Computed values

tetragonal As2 Bi1 Cd4 K4 Sb1 (I4mm), in the unit cell of K4Mg4As2BiSb | HSE06 | theoretical smallest direct gap: 0.631 eV
Li2ReI6 (P-31m) | LDA (remark: not the ground state) | net magnetic moment: 0.3 μB per atom
HgZn4S2Te3 (Cm) | r²SCAN | mean electron effective mass: 0.12 electron masses
monoclinic La2 O6 Pt1 Zn1 (C2/m) | HSE06 | theoretical band gap: 3.4 eV
tetragonal Ag1 Cu2 Pb1 Se4 (I-42m) | r²SCAN | theoretical band gap: 0.0 eV
W3PtS6Se2 (P3m1), on the lattice of Zr3PtS6Se2 | r2SCAN+rVV10 | mean distance to the nearest neighbour: 2.497 Å | mean distance from the W site to its 6 nearest neighbours: 2.519 Å
orthorhombic Ag2 Rb2 Se4 Zr1 (C222), at p = 1 GPa | r²SCAN | theoretical band gap: 2.1 eV
CaGdPTe (R3m) | PBEsol | shear modulus (Hill average): 37.60 GPa | Young's modulus (Hill average): 92.76 GPa | elastic constant C11: 108.4 GPa | elastic constant C12: 29.27 GPa | elastic constant C13: 38.01 GPa | elastic constant C33: 94.53 GPa
1T-VSe2 (P-3m1), at p = 1 GPa | rVV10 | lattice constant a: 3.398 Å | lattice constant c: 6.087 Å | density: 5.699 g/cm³ | mean distance to the nearest neighbour: 2.512 Å | shortest distance from V to its first shell of neighbours: 2.512 Å | longest distance from V to its first shell of neighbours: 2.512 Å [lab value: VSe2 (P-3m1) at ambient pressure: a = 3.361, c = 6.101 Å (X-ray diffraction)]
Y2C3 (I-43d) | TM | theoretical band gap: 0.0 eV [lab value: band gap 0 eV (a metal, no gap)]
La2CrRu3P4 (P-4m2) | PBEsol (remark: doubtful) | density of states within about 0.2 eV of the Fermi level: 0.673 states/eV per atom
tetragonal Ba2 Ir1 O6 Sc1 (P4/mmm), ordered, space group P4/mmm, 67% unlike pairs | MACE-MPA-0 (machine-learned potential) | energy relative to the Fm-3m order: 43.68 meV/atom